Computed values

| crystal | space group | system | functional | result | observed |
|---|---|---|---|---|---|
| Cu4Zn3Ga6 | R3 | no spin | r²SCAN | calculated band gap 0.00 eV | - |
| LiNaS2Zn | #156 | - | r2SCAN+rVV10 | formation energy -1.25 eV per atom | - |
| BaMn2P2 | I4/mmm | - | r2SCAN+rVV10 | volume 20.9 Å³ per atom | volume = 21.29 Å³/atom (diffraction) |
| ordered CoI1.5Cl0.5 | #142 | - | r2SCAN+rVV10 | formation energy -0.42 eV per atom | - |
| MnPtTi | #129 | - | r²SCAN | density 10.75 g/cm³; cohesive energy 5.20 eV/atom; states at Fermi level 0.533 per eV per atom | - |
| PdSnZr | #216 | - | HISS | calculated band gap by HISS 0.61 eV; calculated excess of the least direct gap over the band gap by HISS 1.02 eV | - |
| CsNiO2 | #122 | element: Ni | PBEsol+U+V (U and V by linear response) | largest moment of an atom by PBEsol+U+V 1.78 μB | - |
| Ag2HgS2 | #14 | - | r²SCAN | bulk modulus 45 GPa | - |
| Bi2TeO6 | Cmce | - | r²SCAN | volume 13.4 Å³ per atom | - |
| Ni5O6 | #123 | - | r2SCAN+U | net magnetic moment 0.00 μB per atom | - |
| MoNbO4 | #65 | - | r2SCAN+U | net magnetic moment 0.00 μB per atom | - |
| F13Rh2 | #2 | - | r²SCAN | net magnetic moment 0.00 μB per atom | - |